NaHSe (sodium hydrogen selenide) (Cc) by DFT (r2SCAN) (remark: doubtful: it relaxed to a cell whose proportions differ from the given one's by over 8%) -> volume 25 Å³/atom
GaCa (Pnma) by MACE-MPA-0 (machine-learned potential) -> volume 27 Å³/atom
MgSnCd2O4 (Imm2) by MACE-MPA-0 (machine-learned potential) -> volume 18 Å³/atom
TaWCo4 (P-3m1) by DFT (r2SCAN) -> volume 12 Å³/atom
Hf2SnSrO6 (P4/mmm) by MS2 -> volume 14 Å³/atom
ScNbCoZn (P4mm) by DFT (r2SCAN) (remark: doubtful: the cells may be in different spin or electronic states, so their differences needn't come from the stated change) -> volume 16 Å³/atom
PdLa2As2 (P6_3/mmc), at 0.5 GPa by DFT-PBEsol -> volume 24 Å³/atom
Mg6SnAl (P4/mmm), +1% biaxial strain in the (100) plane by vdW-DF2 -> volume 23 Å³/atom
RhAuO2 (P6_3/mmc) by LAK -> volume 13 Å³/atom
Zr2GeAs3 (P-4m2) by PET-MAD-S 1.6 (machine-learned potential) -> volume 19 Å³/atom
ZnS (zinc sulphide) (P3m1) by DFT-PBEsol -> volume 19 Å³/atom [lab value: ZnS (4-layer polytype, P63mc): volume 19.81 Å³/atom (diffraction)]
cubic antiperovskite SnBa3O, -1.5% uniaxial strain along [001] by DFT-PBEsol -> volume 31 Å³/atom [lab value: unstrained SnBa3O (Pm-3m): volume 32.34 Å³/atom (diffraction)]
YAg2Ga2 (I4/mmm), at 5 GPa by DFT-PBEsol -> volume 18 Å³/atom
MgLa2BaS5 (I4/mcm), -2% uniaxial strain along [110] by DFT (r2SCAN) -> volume 25 Å³/atom
C16H24Cl2N2O4 (P-1), -2% biaxial strain in the (001) plane by PET-OMAD-S+D3(BJ) (machine-learned potential) -> volume 8 Å³/atom [lab value: unstrained C16H24Cl2N2O4 (P-1): volume 8.71 Å³/atom (100 K, diffraction)]
urea (CH4N2O), at 2 GPa by DFT (LDA) -> volume 8 Å³/atom [lab value: CH4N2O (P-421m) at ambient pressure: volume 9.11 Å³/atom (293 K, diffraction)]
La7YO12 (Pm), at 3 GPa by DFT (r2SCAN) -> volume 15 Å³/atom
Ta2PtS4Se2 (C2/m), at 3 GPa by rev-vdW-DF2 -> volume 19 Å³/atom
MnAgNaTe2 (Cm), at 0.5 GPa by MACE-MPA-0 (machine-learned potential) -> volume 28 Å³/atom
RhCs3ClF5 (Cm) by hybrid DFT (HSE06) -> volume 29 Å³/atom
C4H9PO4Se (Pc) by r2SCAN+rVV10 -> volume 11 Å³/atom
Al5Ag3PtIr (P4mm) by DFT (r2SCAN) -> volume 15 Å³/atom
Rh5Al3 (Cmmm), +1% biaxial strain in the (010) plane by CHGNet 0.3.0 (machine-learned potential) -> volume 14 Å³/atom
NiPtSr2O6 (R-3) by DFT-PBEsol -> volume 12 Å³/atom